First-principles data

Task: estimate the PET-MAD-S 1.6 (machine-learned potential) result for C6 Hf1 Ta2 V3 in P4mm.
Answer: C44 103.1 GPa, isotropic Poisson ratio (VRH) 0.248, polycrystalline longitudinal sound velocity 6.601 km s⁻¹, transverse elastic wave velocity in the polycrystal 3.821 km s⁻¹ and Debye temperature from elastic constants 578.1 K

Task: estimate the r2SCAN+SOC result for Mg1 S1 Se4 Zn4 in R3m.
Answer: computed direct gap E_g,dir 1.910 eV

Experimentally, Ga2 Ru1 (orthorhombic TiSi2 type, Fddd) has a = 8.19, c = 8.712 Å (ceramic, powder XRD, on the paper's own axes).
Task: estimate the DFT (r2SCAN) result for Ga2 Ru1 in Fddd (at 9 GPa).
Answer: a 4.654 Å, cell length b 8.030 Å, cell parameter along the c axis 8.598 Å, crystal density 9.943 g/cm^3, mean nearest-neighbour distance 2.530 Å and shortest Ru nearest-neighbour distance 2.530 Å

Task: estimate the SCAN0 result for Ba1 Mg1 O2 in P4/nmm (at 8 GPa).
Answer: computed bandgap 5.26 eV

Q: What does DFT-PBEsol give for Ag3 Au1 La2 Si4 in C222 (remark: without LO-TO splitting)?
A: The highest phonon wavenumber at q = 0 (without LO–TO splitting) is 428 cm⁻¹.

Q: What does N12 give for AuTaO3 in R-3c?
A: The average volume per atom is 12.0 Å^3/atom.

Task: estimate the DFT (r2SCAN) result for inverse spinel MgGa2O4 in Imma.
Answer: average volume per atom 10.1 Å^3/atom

Q: What does DFT (r2SCAN) give for Mg2 Pd3 Sc4 Zn3 in Imm2?
A: The average distance between Mg and its 8 nearest neighbours is 2.855 Å.

Task: estimate the DFT (LDA) result for F6 Ga1 Li1 Rb2 in Fm-3m (remark: doubtful: it includes the strain energy of another functional's geometry).
Answer: E_f -3.09 eV/atom

Task: estimate the DFT (r2SCAN) result for As1 Bi2 Sb5 Ti4 in Amm2 (+2.4% biaxial strain in the (010) plane, other dimensions held) (remark: without LO-TO splitting).
Answer: highest phonon wavenumber at q = 0 (without LO–TO splitting) 245 cm⁻¹

In experiments on PbCl2 (orthorhombic, Pnma) at ambient pressure, the shear modulus is 10.24 GPa (single crystal, 298 K, isotropic Hill average from single-crystal elastic constants, Brillouin scattering), the Poisson's ratio is 0.342 (298 K, Hill average of single-crystal constants, Brillouin scattering elastic constants), the longitudinal speed of sound is 2.698 km/s (single crystal, 298 K, isotropic Hill average from single-crystal elastic constants, Brillouin scattering) and the transverse speed of sound is 1.323 km/s (single crystal, 298 K, isotropic Hill average from single-crystal elastic constants, Brillouin scattering).
Task: estimate the DFT-PBEsol result for orthorhombic PbCl2 (at 4 GPa).
Answer: Hill shear modulus 16.63 GPa, aggregate Young's modulus Y (VRH) 45.33 GPa, isotropic Poisson ratio (VRH) 0.363, polycrystalline longitudinal sound velocity 3.405 km s⁻¹ and transverse elastic wave velocity in the polycrystal 1.580 km s⁻¹

Q: What does r2SCAN-L give for Cu1 Pd2 Sn1 in P4/mmm?
A: The E_f is -0.32 eV/atom.

Q: What does PET-OMAD-S (machine-learned potential) give for Ge2 In1 O7 Y1 in C2 (-1% biaxial strain in the (001) plane)?
A: The energy relative to the unstrained structure is 1.449 meV per atom and the average of the two in-plane principal stresses (tension taken as positive) is -1.756 GPa.

Q: What does r2SCAN+SOC give for C4 Cr1 Nb3 in Pm-3m (remark: doubtful)?
A: The mixing enthalpy with respect to Fm-3m NbC and Fm-3m CrC is 8.810 meV per atom.

Q: What does rVV10 give for Al3 Cl4 O4 V1 in Fmm2 (on the lattice of Sc3VO4Cl4)?
A: The max. atomic spin moment m_s is 1.639 μ_B.

Q: What does vdW-DF2 give for CsBrCl2 in R-3m?
A: The bulk modulus B_0 is 15 GPa.

Q: What does PET-OMat-S (machine-learned potential) give for As1 Ge1 P1 Sn1 in R3m?
A: The C11 is 76.42 GPa, the C12 is 71.67 GPa, the C13 is 9.10 GPa, the C33 is 35.09 GPa and the C44 is 25.05 GPa.

Q: What does PET-OMAD-S (machine-learned potential) give for C1 N2 V1 Zr2 in Imm2?
A: The E_f is -1.35 eV/atom.

Q: What does AM05 give for YSc2GaC in P4/mmm?
A: The average volume per atom is 19.1 Å^3/atom.

Q: What does r2SCAN+rVV10 give for Zn2SnPbSb4 in I-4?
A: The E_f is -0.03 eV/atom.

Q: What does BLYP give for Al1 Ni2 in I4/mmm (on the lattice of Pt2Al)?
A: The N(E) within ~0.2 eV of E_F is 0.656 states/eV per atom and the mean carrier speed at the Fermi energy is 3.980 10⁵ m/s.

Task: estimate the r2SCAN+rVV10 result for Al2 Rh1 Ru1 in Fm-3m (on the lattice of RuNiAl2).
Answer: N(E) within ~0.2 eV of E_F 0.240 states/eV per atom, mean carrier speed at the Fermi energy 9.446 10⁵ m/s, free-carrier plasma energy averaged over all directions 6.795 eV and mean ρ_0 × λ over crystal directions 10.45 10⁻¹⁶ Ω m²

Task: estimate the MACE-MPA-0 (machine-learned potential) result for P1 Se1 Zn1 in Pmn2_1 (remark: without LO-TO splitting).
Answer: highest phonon wavenumber at q = 0 (without LO–TO splitting) 352 cm⁻¹

Q: What does hybrid DFT (HSE06) give for Mo1 Se3 Te1 Zr1 in P3m1 (-0.5% biaxial strain in the (0001) plane)?
A: The computed bandgap is 0.00 eV.